PBE+D3(BJ) gives trigonal Ti2SSe3 in P3m1, trigonal a V/N of 19.9 Å³/atom. PBEsol predicts that orthorhombic FeSeS in Pmn2_1, orthorhombic (-2.4% biaxial strain in the (100) plane) has a V/N of 14.0 Å³/atom. PBEsol predicts that cubic AlB3As4 in P-43m, cubic (-1.5% biaxial strain in the (001) plane) has a V/N of 15.6 Å³/atom. PET-MAD-S 1.6 (machine-learned potential) predicts that monoclinic Ge2BiSbTe5 in Cm, monoclinic has a V/N of 32.8 Å³/atom. PBE gives Hf3TaN4 in R-3m a V/N of 11.5 Å³/atom. GFN1-xTB (tight binding) gives zinc-blende SiGe a V/N of 23.1 Å³/atom. PET-MAD-S 1.6 (machine-learned potential) gives orthorhombic Ga2PAs in Pmn2_1, orthorhombic (+2.4% uniaxial strain along [010]) a V/N of 21.7 Å³/atom. GFN1-xTB (tight binding) gives orthorhombic niobium tungsten molybdenum sulfide (NbWMo2S8) in Pmm2, orthorhombic (+2.4% uniaxial strain along [100]) a V/N of 17.4 Å³/atom. rVV10 predicts that tetragonal cesium lithium cadmium fluoride (CsLiCdF4) in P4/mmm, tetragonal has a V/N of 19.9 Å³/atom. PET-OMAD-S (machine-learned potential) gives rhombohedral hafnium titanium niobium nitride (Hf2TiNbN4) in R3m, rhombohedral (-1% biaxial strain in the (0001) plane) a V/N of 10.5 Å³/atom. As measured, KI (Fm-3m) has a volume of 43.78 Å³/atom (diffraction). PBE predicts that B1 potassium iodide has a V/N of 46.3 Å³/atom. In experiments on BAs (F-43m), the volume is 13.63 Å³/atom (diffraction). GFN1-xTB (tight binding) predicts that hexagonal boron arsenide in P-6m2, hexagonal has a V/N of 17.4 Å³/atom.